[DFT-PBE] D022 VAl3 (space group I4/mmm, #139), under 6 GPa: ⟨v_F⟩ = 2.197 10⁵ m/s
[DFT-PBEsol] cubic ReO3 (space group Pm-3m), +2.4% biaxial strain in the (001) plane, other dimensions held: ⟨v_F⟩ = 8.339 10⁵ m/s, free-carrier plasma energy averaged over all directions = 5.571 eV, in-plane Drude plasma frequency = 5.523 eV, Drude plasma frequency for light polarized along c = 5.668 eV, ρ × λ (directional average) = 13.46 10⁻¹⁶ Ω m², basal-plane ρλ = 13.47 10⁻¹⁶ Ω m² [expt.: unstrained ReO3 (Pm-3m): plasma energy 5.5 eV]
[DFT-PBE] hcp Zn (space group P6_3/mmc, #194) (remark: doubtful): ⟨v_F⟩ = 13.77 10⁵ m/s
[DFT-PBEsol] CsAu2 (space group P6/mmm, #191) (remark: doubtful): ⟨v_F⟩ = 9.303 10⁵ m/s
[PBE+SOC] TiRu (space group Pm-3m), on the lattice of ZrRu (remark: doubtful): ⟨v_F⟩ = 4.921 10⁵ m/s
[r2SCAN+rVV10] AgAl (space group R-3m, #166) (remark: doubtful): ⟨v_F⟩ = 9.110 10⁵ m/s
[DFT-PBEsol] MoWC2 (space group P-3m1, #164) (remark: doubtful): ⟨v_F⟩ = 3.608 10⁵ m/s
[DFT-PBEsol] alpha-Ti (space group P63/mmc), -3.6% biaxial strain in the (0001) plane (remark: doubtful): ⟨v_F⟩ = 2.487 10⁵ m/s
[vdW-DF-C09] B11 TiAg (remark: doubtful): ⟨v_F⟩ = 3.830 10⁵ m/s
[WC] epsilon-TiH2 (space group I4/mmm) (remark: doubtful): ⟨v_F⟩ = 2.417 10⁵ m/s
[DFT-PBEsol] fcc Ag: ⟨v_F⟩ = 14.12 10⁵ m/s, polycrystalline shear modulus in the Voigt-Reuss-Hill approximation = 35.93 GPa, polycrystalline Young's modulus (Hill) = 98.05 GPa, elastic constant C11 = 146.1 GPa, elastic constant C12 = 107.8 GPa, elastic constant C44 = 54.70 GPa [expt.: shear modulus 29.5 GPa, Young's modulus 75.8 GPa (fcc), C11 124 GPa (fcc, 298 K), C12 89.7 GPa (fcc, single crystal, 298 K), C44 45.4 GPa (fcc, single crystal, 298 K, adiabatic)]
[AM05] L12 Ni3Si: ⟨v_F⟩ = 1.662 10⁵ m/s
[DFT-r2SCAN] hcp Mg (remark: doubtful): ⟨v_F⟩ = 9.213 10⁵ m/s
[DFT-PBEsol] RuNi (space group P4/mmm, #123) (remark: doubtful): ⟨v_F⟩ = 3.638 10⁵ m/s
[DFT-PBE] Au2AgIn (space group P3m1): ⟨v_F⟩ = 10.39 10⁵ m/s
[DFT-r2SCAN] Pb (space group I4_1/amd, #141) (remark: doubtful): ⟨v_F⟩ = 12.20 10⁵ m/s
[DFT-r2SCAN] L12 Ni3Ge, under 12 GPa: ⟨v_F⟩ = 1.757 10⁵ m/s, free-carrier plasma energy averaged over all directions = 1.994 eV, ρ × λ (directional average) = 22.84 10⁻¹⁶ Ω m²
[optB86b-vdW] B2 CoAl (space group Pm-3m, #221) (remark: doubtful): ⟨v_F⟩ = 2.896 10⁵ m/s
[DFT-r2SCAN] ZrS (space group P4/nmm, #129) (remark: doubtful): ⟨v_F⟩ = 4.766 10⁵ m/s
[DFT (LDA)] LaIn3 (space group Pm-3m, #221), +3% [110] uniaxial strain (remark: doubtful): ⟨v_F⟩ = 6.083 10⁵ m/s
[DFT (LDA)] CrB-type ScSi (remark: doubtful): ⟨v_F⟩ = 4.219 10⁵ m/s
[DFT (LDA)] NiGa2 (space group P-3m1) (remark: doubtful): ⟨v_F⟩ = 6.389 10⁵ m/s
[DFT-PBEsol] AuCu3-type YSn3 (space group Pm-3m): ⟨v_F⟩ = 7.185 10⁵ m/s, polycrystalline shear modulus in the Voigt-Reuss-Hill approximation = 21.13 GPa, polycrystalline Young's modulus (Hill) = 57.21 GPa, elastic constant C11 = 79.97 GPa, elastic constant C12 = 57.69 GPa, elastic constant C44 = 32.39 GPa
[DFT-PBE] Ir3Si (space group Pm-3m, #221), in the Ni3Si lattice (remark: doubtful): ⟨v_F⟩ = 3.951 10⁵ m/s